HgO [C2/c] by HSEsol => calculated energy gap 2.23 eV; vs experiment: HgO (Pnma): band gap 2.19 eV (powder, photoconductivity)
rhombohedral Pt3Ag (11-20) [R-3m], 4.1 Å film by r2SCAN+SOC => calculated energy gap 0.00 eV
orthorhombic RbKPtTe2 [Imm2] by HSE06 => calculated energy gap 1.62 eV
triclinic InGa2B2N5 [P1] by r2SCAN+rVV10 => calculated energy gap 2.33 eV
hexagonal Ti2VC (11-20) [P63/mmc], 4.4 Å film by HSEsol => calculated energy gap 0.00 eV
tetragonal Nb2Mo (001) [I4/mmm], 14.6 Å film by WC => calculated energy gap 0.00 eV
orthorhombic Ag2SiSeTe2 (010) [Cmc21], 11.1 Å film by HISS => calculated energy gap 1.92 eV
monoclinic Hf4TiSSe9 [Cm] by HSE06+D3 => calculated energy gap 0.89 eV
rhombohedral HfZrSnS6 [R3], free-standing 2D crystal, 1 layer by HSE12 => calculated energy gap 1.89 eV
Mn2Ga2Ge [P-3m1] by PBEsol+DMFT => calculated energy gap 0.00 eV
monoclinic CrGaSe3 [P21/m], free-standing 2D crystal, 2 layers by HISS => calculated energy gap 1.71 eV
trigonal MgGeSb2 (11-20) [P3m1], 4.4 Å film by r²SCAN => calculated energy gap 1.01 eV
monoclinic HgZnS2 (010) [Cm], 7.9 Å film by HISS => calculated energy gap 2.74 eV
tetragonal CsKPdH2 (110) [I4mm], 12.0 Å film by LDA => calculated energy gap 1.24 eV
orthorhombic VNb2TaO8 (010) [Imm2], 3.4 Å film by PBEsol (remark: not the ground state) => calculated energy gap 0.00 eV
AgCu3Au4Sn4 [C2/m] by HSE06 => calculated energy gap 0.00 eV
TiGe, (001) film, about 9 Å thick by WC => calculated energy gap 0.00 eV
UNCl [P4/nmm], (100) surface, 3.8 Å film by HSE06 (remark: doubtful) => calculated energy gap 2.43 eV
orthorhombic Ti2MoC3 (001) [Pnma], 4.6 Å film by LDA => calculated energy gap 0.00 eV
tetragonal Ir4Rh5 [I4/mmm] by HSE06 => calculated energy gap 0.00 eV
hexagonal Co4PtNi [P6/mmm] by HSE06 => calculated energy gap 0.00 eV
cubic TiVWMn (110) [F-43m], 10.6 Å film by PBEsol => calculated energy gap 0.00 eV
monoclinic RhGaSe3 [P21/m], free-standing 2D crystal, 1 layer by sX-LDA => calculated energy gap 1.43 eV
rhombohedral ScIn3GaN5 (11-20) [R3m], 5.2 Å film by r2SCAN+rVV10 => calculated energy gap 0.82 eV
tetragonal CsRbCa2As2 [P4mm] by DD-RSH-CAM => calculated energy gap 2.22 eV
trigonal WCuAl (0001) [P3112], 10.6 Å film by BLYP => calculated energy gap 0.00 eV
Cu8SiGe [P4/m] by r²SCAN => calculated energy gap 0.00 eV
monoclinic CuAg3Hf2P4 [Cm] by AM05 => calculated energy gap 0.00 eV
hexagonal ScAu5 [P-62m] by HISS => calculated energy gap 0.00 eV
tetragonal Ti5MoZn4 (110) [P4/mmm], 6.7 Å film by HISS => calculated energy gap 0.00 eV
Cd2HgTe3 [Imm2], (100) surface, 9.2 Å film by HSE12 => calculated energy gap 2.11 eV
tetragonal IrGaAl4 (010) [I41/amd], 10.5 Å film by HSE06 => calculated energy gap 0.00 eV